Crystal	Symmetry	Case	Functional	Remark	Result	experiment
MoN<sub>2</sub>W	P-6m2	shear strain of +3.6% between the [11-20] and [0001] directions	DFT (PBE)	-	density of states within about 0.2 eV of the Fermi level 0.449 states/eV per atom; energy relative to the unstrained cell 10.61 meV/atom; shear stress 9.502 GPa	-
RhCo	Imma	-	DFT-LDA	doubtful: a missing or small moment may come from starting with too little spin, or none	density of states within about 0.4 eV of the Fermi level 1.784 states/eV per atom	-
Al<sub>2</sub>AsP	P-4m2	ε<sub>biax</sub> = +2.4% in the (001) plane, all other strains zero	DFT (PBE)	without LO-TO splitting	highest zone-center phonon frequency 377 cm-1	-
O<sub>6</sub>Sr<sub>2</sub>TiZr	Amm2	-	rigid-ion Morse (force field)	doubtful	lowest optical phonon at the zone centre (negative if imaginary) 93.20 cm⁻¹	-
Br<sub>2</sub>Ti	Fm-3m	-	DFT (r2SCAN)	-	net magnetic moment 0.67 μB/atom	-
ScGaN2	P3m1	-	DFT (PBEsol)	-	formation energy -1.08 eV/atom	-
GaN<sub>6</sub>Sc<sub>2</sub>Y<sub>3</sub>	P3m1	+1.6% (11-20) biaxial strain	GLLB-SC	-	calculated smallest direct gap 2.119 eV	-
HfSi<sub>5</sub>W<sub>3</sub>	Cm	-	MACE-MPA-0 (machine-learned potential)	-	lowest optical phonon at the zone centre (negative if imaginary) 84.83 cm⁻¹	-
MgSnCS	R3m	-	PET-MAD-S 1.6 (machine-learned potential)	-	formation energy 0.26 eV/atom	-
O<sub>3</sub>SiZn	C2/m	-	DFT-LDA	doubtful	hole mass (harmonic mean over directions) 1.868 m_e	-
C<sub>2</sub>SiV	P6<sub>3</sub>mc	-	PET-OMat-S (machine-learned potential)	-	volume 11.1 Å³/atom	-
MgS<sub>2</sub>SeZn<sub>2</sub>	P3m1	+1.5% (0001) biaxial strain	GW (G₀W₀@PBEsol)	-	calculated band gap 2.52 eV	-
Pb<sub>2</sub>SeTe	R-3m	-	DFT (PBEsol)	-	lattice constant a 4.426 Å; lattice constant c 21.66 Å; density 8.417 g/cm³; mean distance to the nearest neighbour 3.096 Å	-
Cr2HfAlN4	P2/m	-	DFT (PBE)	-	mean distance from the Al site to its 6 nearest neighbours 2.088 Å	-
AlGaInP<sub>3</sub>	P3m1	-	DFT (PBEsol)	-	lowest optical phonon at the zone centre (negative if imaginary) 58.49 cm⁻¹	-
O<sub>6</sub>Pb<sub>2</sub>SiTi	P4/mmm	keeping the Ca<sub>2</sub>TiSiO<sub>6</sub> lattice	DFT (PBEsol)	-	calculated band gap 1.40 eV	-
Cl<sub>8</sub>Hf<sub>3</sub>Na<sub>2</sub>	R3m	+4.5% (11-20) biaxial strain	DFT (r2SCAN)	-	strain normal to the (11-20) plane -2.198 %	-
As<sub>2</sub>Br<sub>2</sub>TiZr	-	nanosheet	DFT (PBE)	-	lattice constant a 3.592 Å; lattice constant b 6.444 Å; mean distance to the nearest neighbour 2.597 Å; height between the outermost atoms 3.376 Å	-
PtNi3	Cmmm	-	LAK	-	density of states within about 0.2 eV of the Fermi level 0.546 states/eV per atom; mean Fermi velocity 4.357 10⁵ m/s; spin polarisation near the Fermi level -45.48 %; largest spin moment on one atom 0.978 μB	-
α-GaN	-	keeping the AlN lattice	DFT (PBE)	-	bulk modulus 260 GPa	GaN (wurtzite, P63mc): bulk modulus = 187 GPa (bulk material, high-pressure X-ray diffraction)
GeSi<sub>3</sub>	R3m	-0.75% (0001) biaxial strain	HSE06@PBE	-	calculated band gap 1.00 eV	-
LaO<sub>3</sub>Sc	P3m1	pressurized to 8 GPa	hybrid DFT (HSE06)	-	calculated band gap 5.19 eV	LaO3Sc (Pnma) at ambient pressure: band gap = 6.0 eV (onset of optical conductivity)
AgAlTe<sub>2</sub>	Amm2	pressurized to 1 GPa	DFT-LDA	-	density of states within about 0.2 eV of the Fermi level 0.234 states/eV per atom; mean Fermi velocity 9.343 10⁵ m/s	-
BaZrO2Se	P4/mmm	-	PET-MAD-S 1.6 (machine-learned potential)	-	lowest optical phonon at the zone centre (negative if imaginary) -107.9 cm⁻¹	-